compound, symmetry, system, measured, method, result
1T-hafnium(IV) sulfide, #164, -, "a = 3.635 Å (CdI2 type), density = 6 g/cm³ (hexagonal)", PBE+D3(BJ), unit cell dimension a 3.598 Å; cell parameter along the c axis 5.756 Å; D_calc 6.243 g cm⁻³; average nearest-neighbor distance ⟨d_NN⟩ 2.536 Å; shortest Hf–neighbor distance in the first coordination shell 2.536 Å; largest Hf–ligand distance in the first coordination shell 2.536 Å
orthorhombic perovskite barium metatitanate, -, +1% uniaxial strain parallel to [010], "BaTiO3 (Amm2): a = 3.983, b = 5.675, c = 5.695 Å (diffraction, on the paper's own axes); unstrained BaTiO3 (perovskite type): density = 6.039 g/cm³ (X-ray cell volume)", PBEsol, unit cell dimension a 3.946 Å; unit-cell edge length b 5.741 Å; cell parameter along the c axis 5.715 Å; D_calc 5.982 g cm⁻³; average nearest-neighbor distance ⟨d_NN⟩ 2.065 Å; shortest Ti–neighbor distance in the first coordination shell 1.862 Å
TiVAs4, #58, -, -, PBE, unit cell dimension a 8.801 Å; unit-cell edge length b 13.39 Å; cell parameter along the c axis 3.419 Å
NaLaTa2O6, #123, -, -, PBEsol, unit cell dimension a 4.004 Å; cell parameter along the c axis 7.970 Å; D_calc 8.053 g cm⁻³; average nearest-neighbor distance ⟨d_NN⟩ 2.153 Å; shortest Na–neighbor distance in the first coordination shell 2.832 Å; largest Na–ligand distance in the first coordination shell 2.905 Å